ordered Sn0.125Si0.375Ge0.5 (space group P3m1), -1% biaxial strain in the (11-20) plane by PET-OMat-S (machine-learned potential) → atomic volume 23.5 Å3/atom
TaNbO5 (space group Pm) by GW (G₀W₀@PBE) → calculated minimum direct energy gap 3.620 eV
ordered Hf0.5Ti0.5VO4 (space group P2) by PBE → enthalpy of formation -2.74 eV/atom
Ni4TiGeO8 (space group F-43m), +2.25% biaxial strain in the (111) plane by r²SCAN → magnetic moment per atom 0.57 Bohr magnetons per atom
wurtzite AlN (space group P63mc), -1.5% uniaxial strain along [11-20] by MEAM (force field) → total energy per atom referenced to zero strain 1.480 meV per atom, uniaxial stress (tension positive) -3.136 GPa
barium zinc oxysulfide (space group Cmcm), -3% uniaxial strain along [100] by PBEsol+U → calculated energy gap 2.27 eV; vs measured: unstrained BaZnOS (Cmcm): optical gap 3.9 eV (give or take 0.3, at an unstated temperature, by diffuse-reflectance spectroscopy)
Ge3Si3N8 (space group P-6), +2.4% biaxial strain in the (0001) plane by PBE → electron effective mass 0.34 m_0
B2NP (space group R3m) by PBE (remark: doubtful: the gap is so narrow that the bands may be inverted) → electron effective mass 0.41 m_0
Sr2TiRuO6 (space group I4/m) by PBE → electronic density of states near the Fermi level (within about 0.4 eV) 0.286 states/eV per atom, DOS spin polarization near E_F -53.78 %, largest local spin magnetic moment μ_spin 1.369 μ_B
BaSrTiSnO6 (space group Pmmm), +2.4% biaxial strain in the (100) plane by LDA (remark: doubtful) → total energy per atom referenced to zero strain 15.53 meV per atom
MnFe3 (space group Pmm2) by PBE → electronic density of states near the Fermi level (within about 0.2 eV) 1.181 states/eV per atom, average v_F 2.908 10⁵ m/s
PbGeAs2 (space group R3m) by revTPSS → electronic density of states near the Fermi level (within about 0.2 eV) 0.146 states/eV per atom
TiWAl2Ru2 (space group Imm2) by PBE → enthalpy of formation -0.24 eV/atom
CdHgTe2 (space group P4/mmm) by PBE → calculated energy gap 0.00 eV
Cd4Hg3SeTe6 (space group R3m) by PET-MAD-S 1.6 (machine-learned potential) (remark: without LO-TO splitting) → top zone-centre optical mode 175 1/cm
TeCrO6 (space group Pm) by r2SCAN+rVV10 → calculated energy gap 1.36 eV